Simulation summary

[DFT-PBEsol] Ca4Cu8SiGeAs6 [I-42m]: density of states within about 0.4 eV of the Fermi level = 0.273 states/eV per atom, highest zone-centre vibration of the computed cell = 274.8 cm⁻¹, energy of mixing from Ca2Cu4GeAs3 and Ca2Cu4SiAs3 in the P-4m2 structure = -0.939 meV/atom
[DFT-r2SCAN] Ga4Al4N7As [Cm], neutral nitrogen vacancy (site 2 of 7), 32-atom cell, from the pure elements: formation energy = 3.49 eV
[HISS] CsLaTe2 [R3m], (11-20) surface, 9.3 Å film (remark: doubtful: it includes the strain energy of another functional's geometry): surface energy = 0.40 J/m²
[DFT-r2SCAN] TaIr [Pmma]: density = 19.46 g/cm³, mean distance to the nearest neighbour = 2.769 Å, lattice constant a = 13.81 Å, lattice constant b = 2.866 Å, lattice constant c = 4.829 Å, mean distance from Ta to its 12 nearest neighbours = 2.828 Å [experiment: a = 13.661, b = 2.83, c = 4.803 Å (diffraction, on the paper's own axes)]
[DFT-r2SCAN] BaSr2Zn3O6 [C2]: formation energy = -2.28 eV per atom
[DFT-HSE06] ordered AlP0.75As0.25 [P3m1], (11-20) facet, 9.7 Å film: mean distance to the nearest neighbour = 2.346 Å, distance between the film's outermost nuclei = 8.428 Å, shortest distance between two atoms = 2.290 Å
[BEEF-vdW] RhCu4Zn5 [P4/mmm], (110) facet, 8.3 Å film (remark: doubtful: it includes the strain energy of another functional's geometry): surface energy = 1.09 J/m²
[DFT-r2SCAN] ruthenium diboride [Pmmn], germanium replacing ruthenium, 1 in 8: lattice constant a = 2.882 Å, lattice constant b = 4.669 Å, lattice constant c = 4.027 Å, mean distance from the doped site to its 8 nearest neighbours = 2.216 Å, change in volume per atom = 0.767 %
[HSEsol] AgZn4 [C2/m], (001) facet, 11.6 Å film: density of states within about 0.2 eV of the Fermi level = 0.209 states/eV per atom
[r2SCAN+SOC] Ag13In3 [Amm2], Hg substituting for In (next to 11 Ag and 1 In), 1 in 6 (remark: doubtful: it includes the strain energy of another functional's geometry): substitution energy = 0.18 eV
[DFT-r2SCAN] HMnCl3, copper replacing manganese in a sheet, 1 in 6 (remark: not the ground state): net spin moment of the cell = 26 μB, largest spin moment on one atom = 4.552 μB
[SevenNet-l3i5 (machine-learned potential)] TaNbWMo3 [P21/m]: shear modulus (Hill average) = 44.68 GPa, Young's modulus (Hill average) = 125.9 GPa, Poisson's ratio (Hill average) = 0.409, longitudinal speed of sound in a polycrystal = 4.844 km/s, transverse speed of sound in a polycrystal = 1.899 km/s, elastic Debye temperature = 250.9 K